## orthorhombic TiTa$_{5}$NiPt (Pmm2, orthorhombic)
AM05 results
volume: 16 Å³ per atom

## monoclinic Ca$_{2}$Ag$_{3}$AuGe$_{2}$S$_{4}$Se$_{4}$ (P2, monoclinic)
r²SCAN results
volume: 24 Å³ per atom

## Au3Sn2Sb (C2/c)
r²SCAN results
volume: 25 Å³ per atom

## tetragonal yttrium niobate (YNbO$_{4}$) (I4$_{1}$/amd, tetragonal)
HSE06 results
volume: 14 Å³ per atom
measured: YNbO4 (C2/c): volume = 12.22 Å³/atom (diffraction)

## monoclinic ordered In$_{0.5}$Al$_{1.5}$O$_{3}$ (Cm, monoclinic)
PBEsol results
volume: 10 Å³ per atom

## orthorhombic YRhGa (Pnma, orthorhombic)
PET-OMAD-S (machine-learned potential) results
volume: 18 Å³ per atom

## TlInZrBr6 (R3)
rev-vdW-DF2 results
volume: 32 Å³ per atom

## Mo3SeS3Te2 (Cm)
rVV10 results
volume: 21 Å³ per atom